Simulation summary

C3CoLa3 (103) (P4/mmm, tetragonal) (NM calculation) was studied in DFT (PBEsol), where its E_vac − EF equals 2.58 eV.

CaNiPd6 (Fm-3m, cubic) was studied in DFT (r2SCAN), where its average volume per atom equals 15.4 A^3/atom.

Within an independent-particle absorption spectrum (r²SCAN+rVV10, shifted to HSE06's gap), O6TeTl2 (P321, trigonal) (gap: HSE06, wavelength: 589, thickness: 500) is found to have a computed energy of the absorption threshold above the fundamental gap of 0.76 eV, a 589 nm refractive index of 2.43 and a birefringence (λ = 589 nm) of 0.009.

Ga2Ge (Amm2) was studied in DFT (r2SCAN), where its D_calc equals 5.40 g/cm3, its E_hull (compound itself excluded from the hull) equals 54 meV atom⁻¹, its cohesion energy equals 3.13 eV per atom and its total DOS at the Fermi energy equals 0.21 per eV per atom.

Within hybrid DFT (HSE06), Cr7LaO18V6 (R3, rhombohedral) is found to have a net spin moment of 0.09 μB per atom.

Li5NbO4 (P2/c, monoclinic) was studied in DFT (r2SCAN), where its D_calc equals 3.66 g/cm3, its E_hull (compound itself excluded from the hull) equals 141 meV atom⁻¹, its cohesion energy equals 4.66 eV per atom and its total DOS at the Fermi energy equals 0.04 per eV per atom.

Ag2MgGeTe4 (I-42m) was studied in r²SCAN+rVV10, where its E_f equals -0.28 eV per atom.

Al4CrCu8GeO14 (Cm, monoclinic) was studied in r²SCAN+U, where its min(E_non-FM) − EFM equals -33 meV per magnetic atom.

Co3FeRh4Si4 (Pm, monoclinic) was studied in DFT (r2SCAN), where its D_calc equals 8.59 g/cm3, its E_hull (compound itself excluded from the hull) equals 113 meV atom⁻¹, its cohesion energy equals 5.47 eV per atom and its total DOS at the Fermi energy equals 0.47 per eV per atom.

Within DFT (r2SCAN), sodium azide (01-12) (R-3m, rhombohedral) is found to have a valence band maximum below the vacuum level of 5.55 eV.

Se3Si2 (R-3c, rhombohedral) was studied in r²SCAN+rVV10, where its net spin moment equals 0.00 μB per atom.

Sr2Mg3O5 (Cmcm) was studied in DFT (r2SCAN), where its average volume per atom equals 13.0 A^3/atom.

HfRb2TaTe6 (Fm-3m, cubic) was studied in r²SCAN+rVV10, where its net spin moment equals 0.00 μB per atom.

AgAlO2 (P2/m) was studied in DFT (r2SCAN), where its bulk modulus B equals 77 GPa.

Within r²SCAN+rVV10, MnRuTc3V3 (110) (P4mm, tetragonal) is found to have a specific surface energy of 3.26 J/m2.

BFeO4Sr (Pnma, orthorhombic) was studied in r²SCAN+U, where its maximum local moment m_max equals 3.90 μ_B, its net magnetization equals 0.00 T and its min(E_non-FM) − EFM equals -61 meV per magnetic atom.

Al2FeRh (301) (I4/mmm, tetragonal) was studied in DFT (r2SCAN), where its E_vac − EF equals 4.47 eV.

Within DFT (r2SCAN), Be6C2MgN2 (R-3m, rhombohedral) (NM calculation) is found to have an average volume per atom of 7.1 A^3/atom.

Within r²SCAN+U, O2PtV (C2/m, monoclinic) is found to have an average volume per atom of 11.4 A^3/atom.

Within DFT (r2SCAN), P4Sr5Zn (P1, triclinic) (NM calculation) is found to have an E_f of -1.09 eV per atom.

Cd2Sc2O5 (Pbam) was studied in r²SCAN+rVV10, where its net spin moment equals 0.00 μB per atom.

Within r²SCAN+rVV10, P3Sc2Y2Zr (P-1, triclinic) is found to have a D_calc of 4.18 g/cm3, an E_hull (compound itself excluded from the hull) of 90 meV atom⁻¹, a cohesion energy of 5.53 eV per atom and a total DOS at the Fermi energy of 0.37 per eV per atom.

Bi2O3 (Fd-3m) was studied in HSE06 with spin-orbit coupling, where its minimum direct gap minus fundamental gap from HSE06 with spin-orbit coupling equals 0.19 eV and its Eg(HSE06) − Eg(HSE06+SOC) equals 0.41 eV.

Within DFT (r2SCAN), Si2Y5 (C2/m, monoclinic) is found to have a D_calc of 3.85 g/cm3, an E_hull (compound itself excluded from the hull) of 281 meV atom⁻¹, a cohesion energy of 4.59 eV per atom and a total DOS at the Fermi energy of 0.70 per eV per atom.

Within DFT (r2SCAN), Fe4Si2Zr (010) (Pnnm, orthorhombic) is found to have an E_vac − EF of 3.82 eV.

Measurements on Mo6Se6 (phase not stated) find a formation enthalpy of -478.4 kJ/mol (298 K, fluorine combustion calorimetry). Within r²SCAN+rVV10, MoSe (Pmm2) (no spin) is found to have an E_f of -0.44 eV per atom.

As2Se7Si (P-1, triclinic) was studied in r²SCAN+rVV10, where its E_f equals -0.20 eV per atom.

Hf2Ti5 (0001) (R-3m, rhombohedral) was studied in DFT (PBEsol), where its specific surface energy equals 1.98 J/m2.

Within r²SCAN+U, CdFeInO4 (Imma, orthorhombic) is found to have a bulk modulus B of 156 GPa.

Within DFT (r2SCAN), FeIr5 (151) (Cmmm, orthorhombic) is found to have an E_vac − EF of 5.16 eV.

Within r²SCAN+DMFT at 600 K with a fixed double counting, CrGeZr (Pnma, orthorhombic) (double counting: fixed, bands: r2scan, kelvin: 600) is found to have a DMFT magnetic-ion character of the band-edge states (lesser of the two edge values, 0 if there is no gap or a broad band defines it) of 0.00 %.

In the lab, CuO (C2/c) shows a volume of 10.13 Å³/atom (diffraction). CuO (I41/acd) was studied in r²SCAN+U+rVV10, where its average volume per atom equals 9.6 A^3/atom.